Within PET-OMat-S+D3(BJ) (machine-learned potential), AlBNAs (P-6m2) (-0.5% biaxial strain in the (0001) plane) is found to have a volume of 15.2 Å³ per atom.
ZrCaC₄ (P1̄) was studied in GGA-PBEsol, where its volume equals 12.7 Å³ per atom.
Within GFN1-xTB (tight binding), ordered AlP₀.₅As₀.₅ (R3m) (-1.2% biaxial strain in the (0001) plane) is found to have a volume of 21.1 Å³ per atom.
Mn₂SiB (Pmn2₁) was studied in MACE-MPA-0 (machine-learned potential), where its volume equals 10.1 Å³ per atom.
Within DFT-LDA, ordered RuGe₀.₂₅Si₀.₇₅ (R3) is found to have a volume of 13.0 Å³ per atom.
Within PET-OMat-S (machine-learned potential), AlMn₃C (Pm3̄m) is found to have a volume of 11.0 Å³ per atom.
Cs₂O₆IBr (Cm) was studied in SevenNet-0 (machine-learned potential), where its volume equals 21.8 Å³ per atom.
Ni₂Pd₃VSiGe₂ (Pm) (+1.2% biaxial strain in the (001) plane) was studied in SevenNet-0 (machine-learned potential), where its volume equals 13.9 Å³ per atom.
Ti (titanium) (Im3̄m) was studied in MACE-MPA-0 (machine-learned potential), where its volume equals 17.0 Å³ per atom. When it is measured, the volume is 17.68 Å³/atom (298 K, diffraction).
Within SevenNet-0 (machine-learned potential), Ni₇FeMn₆ (P4/mmm) (remark: doubtful: it relaxed to a cell whose proportions differ from the given one's by over 8%) is found to have a volume of 12.2 Å³ per atom.
AlGa₆P₄As₃ (R3m) was studied in MACE-MPA-0 (machine-learned potential), where its volume equals 22.0 Å³ per atom.
Within GGA-PBE, TaMoN2 (P-3m1) is found to have a volume of 10.5 Å³ per atom.
Within DFT-LDA, ordered LiCl₀.₅I₀.₅ (R3̄m) is found to have a volume of 20.0 Å³ per atom.
rock-salt ZnO (Fm-3m) was studied in r2SCAN meta-GGA, where its volume equals 9.8 Å³ per atom. Measurements on ZnO (P63mc) find a volume of 11.90 Å³/atom (293 K, diffraction).
In₃CuAg₂Au₉ (P3m1) (at 2 GPa) was studied in MACE-MPA-0 (machine-learned potential), where its volume equals 20.5 Å³ per atom.
Within GGA-PBEsol, NiCo₂FeB₄ (Pm) is found to have a volume of 7.6 Å³ per atom.